## 10H-zinc(II) sulfide, -1.6% (0001) biaxial strain
Stillinger-Weber (force field) results
volume: 19 Å³ per atom
measured: unstrained ZnS (10-layer polytype, P63mc): volume 19.76 Å³/atom (diffraction)

## LiAlTe2 (lithium aluminum ditelluride) (I4/mcm)
GW (G₀W₀@r²SCAN) results
theoretical smallest direct gap: 2.210 eV

## Cd4ZnS2Te3 (R3m)
LDA results
volume: 28 Å³ per atom

## BN (boron nitride) (Fmm2)
evGW0@r²SCAN results
theoretical smallest direct gap: 6.689 eV
measured: BN (hexagonal (h-BN), P63/mmc): smallest direct gap 6.45 eV (film, doped, 300 K, photocurrent excitation spectroscopy)

## SrYAuSTe2 (Cmcm)
PBEsol results
transverse speed of sound in a polycrystal: 2.047 km/s
elastic Debye temperature: 227.7 K

## KTl2AlF6 (Fm-3m)
WC results
lowest optical phonon at the zone centre (negative if imaginary): -65.07 cm⁻¹

## Ga2GeSe (I-42d)
r²SCAN results
density: 5.086 g/cm³
mean distance to the nearest neighbour: 2.456 Å
lattice constant a: 5.729 Å
lattice constant c: 11.58 Å
mean distance from Ge to its 4 nearest neighbours: 2.420 Å

## ordered Ba0.5Ca1.5Zn (P4mm)
OFR2 results
density of states within about 0.2 eV of the Fermi level: 0.826 states/eV per atom

## Ag2CdSiSSe3 (Cm), +2% biaxial strain in (001), no Poisson relaxation
HSE12 results
theoretical band gap: 1.7 eV

## Mg3ScGaO6 (R3m)
MACE-MPA-0 (machine-learned potential) results
lowest optical phonon at the zone centre (negative if imaginary): 72.93 cm⁻¹

## tetragonal BaO2 (I4/mmm), -0.75% uniaxial strain along [110]
LDA results
energy relative to the unstrained cell: 0.526 meV/atom
uniaxial stress, positive in tension: -1.452 GPa

## MnScAlS2Se2 (P1)
BEEF-vdW results
remark: doubtful
hole mass (harmonic mean over directions): 1.968 m_e

## Al4NP3 (P-4m2)
SG4 results
bulk modulus: 104 GPa

## ordered Zn0.8Cd0.2S0.6Se0.4 (I4mm)
SevenNet-0 (machine-learned potential) results
remark: without LO-TO splitting
highest zone-center phonon: 293 cm⁻¹

## InZrAg (P63/mmc)
r²SCAN results
density: 8.509 g/cm³
mean distance to the nearest neighbour: 2.873 Å
lattice constant a: 4.757 Å
lattice constant c: 6.251 Å
mean distance from the In site to its 11 nearest neighbours: 3.041 Å

## NaCaLaF6 (P3), -3% biaxial strain in (0001), no Poisson relaxation
r²SCAN+SOC results
energy relative to the unstrained cell: 13.83 meV/atom
mean in-plane stress, positive in tension: -5.952 GPa

## GdVO4 (gadolinium orthovanadate) (P4/nbm), -2% uniaxial strain parallel to [110]
PBEsol results
theoretical band gap: 2.1 eV

## Ti4RuPd (P4/mmm), -3% (001) biaxial strain
PET-MAD-S 1.6 (machine-learned potential) results
lowest optical phonon at the zone centre (negative if imaginary): 88.80 cm⁻¹

## CsTl2InCl6 (R3)
optB88-vdW results
remark: doubtful: it includes the strain energy of another functional's geometry
formation energy: -1.4 eV per atom

## CaMgTe2 (R-3m), -2.4% (0001) biaxial strain
PBEsol on HSE06 bands+SOC results
electron mobility at 300 K (mean over directions): 97.53 cm²/(V s)
electron mobility at 300 K (in the strained plane, on average): 78.91 cm²/(V s)
electron mobility at 300 K (normal to the strained plane): 134.8 cm²/(V s)
hole mobility at 300 K (mean over directions): 75.98 cm²/(V s)
hole mobility at 300 K (in the strained plane, on average): 96.25 cm²/(V s)
hole mobility at 300 K (normal to the strained plane): 35.44 cm²/(V s)

## Heusler TiCo2Al, ε = +2% along [110], all other strain components zero
PBEsol results
remark: without LO-TO splitting
highest zone-center phonon: 346 cm⁻¹

## Pb3Se4 (C2/m)
PBEsol results
lowest optical phonon at the zone centre (negative if imaginary): 38.57 cm⁻¹

## NaSiH (P21/m)
MACE-MPA-0 (machine-learned potential) results
lowest optical phonon at the zone centre (negative if imaginary): 115.3 cm⁻¹

## ordered SiSe1.5S0.5 (C2)
PET-OMAD-S (machine-learned potential) results
shear modulus (Hill average): 13.46 GPa
Young's modulus (Hill average): 33.47 GPa
highest zone-centre vibration of the computed cell: 495.6 cm⁻¹
energy of mixing from SiS2 and SiSe2 in the I-42d structure: 4.697 meV/atom
Poisson's ratio (Hill average): 0.243
longitudinal speed of sound in a polycrystal: 3.285 km/s